Calculated properties

AlGaGe2Te2 (space group R3m) by r2SCAN meta-GGA → magnetic moment 0.00 μB/atom
Fe2KO6Sr (space group Fm-3m) by r2SCAN meta-GGA → largest site-resolved magnetic moment 2.97 μB, magnetisation μ_0M 0.82 T, magnitude of the spin polarization at the Fermi level 45 %, energy by which FM order is favored over the best competing order 81.1 meV per magnetic atom
As2CaIn2 (space group P6_3/mmc) by r²SCAN+rVV10 → average volume per atom 26.5 Å³/atom
Ag2MgO4 (space group I4_1/a) by r2SCAN meta-GGA → calculated density 6.33 g/cm^3, signed distance to the hull of all other phases (positive above) 88 meV/atom, cohesive energy (E_coh) 3.54 eV per atom
Ba4O9Rb2Si2 (space group I4/m) by r2SCAN meta-GGA → magnetic moment 0.00 μB/atom
ordered Mg0.5Zn0.5O (space group Pna2_1) by DFT (PBE) → ΔH_f -2.03 eV per atom
KPSn (space group R3m) by HSE06 hybrid DFT → computed VBM–CBM gap 1.44 eV
ZnPtF6 (space group R-3) by HSE06 hybrid DFT → average volume per atom 13.1 Å³/atom [experiment: volume 12.37 Å³/atom (diffraction)]
La2InSe4Cl (space group Pbam) by HSE06 hybrid DFT → computed VBM–CBM gap 1.58 eV
In2PPt6W2 (space group P4/mmm), spin-unpolarized by r2SCAN meta-GGA → ΔH_f -0.03 eV per atom
CaBe(CO3)2 (space group C2) by r2SCAN meta-GGA → r2SCAN-calculated ε_inf 2.33
Mg2MnO6Ti (space group R3) by DFT (PBE) → largest site-resolved magnetic moment 2.39 μB, magnetisation μ_0M 0.34 T, energy by which FM order is favored over the best competing order 0.0 meV per magnetic atom
MoO6Rh2 (space group P4_2/mnm) by r2SCAN meta-GGA → magnetic moment 0.00 μB/atom
LuS8TlZr3 (space group Cm) by r²SCAN+rVV10 → shear modulus G 24 GPa, elastic modulus 62 GPa
BiCaLa (space group I4/mmm) by r2SCAN meta-GGA → magnetic moment 0.00 μB/atom
gamma-lead tetragermanate by r2SCAN meta-GGA → ΔH_f -1.74 eV per atom
AuCsSe3Zn2 (space group P222_1) by HSE06 hybrid DFT → computed E_g (direct) 3.15 eV
Na3Al5O9 (space group P-3m1) by r2SCAN meta-GGA → ΔH_f -2.86 eV per atom
H2S2 (hydrogen disulfide) (space group P2_1) by r²SCAN+D4 → computed E_g (direct) 3.84 eV
CsMnF5 (space group Pnma) by r²SCAN+U → magnetic moment 0.00 μB/atom
NaMnF3 (sodium manganese trifluoride) (space group Imma) by HSE06 hybrid DFT → computed VBM–CBM gap 4.74 eV
CuFeSe2 (copper iron selenide) (space group P-42m) by DFT (PBE) → largest site-resolved magnetic moment 2.74 μB, magnetisation μ_0M 0.00 T, energy by which FM order is favored over the best competing order -334 meV per magnetic atom
Cs2I7Tl (space group I4/mmm) by r²SCAN+rVV10 → calculated density 4.50 g/cm^3, cohesive energy (E_coh) 2.19 eV per atom
Cs2O2Pt (space group Immm), spin-unpolarized by r2SCAN meta-GGA → computed VBM–CBM gap 1.25 eV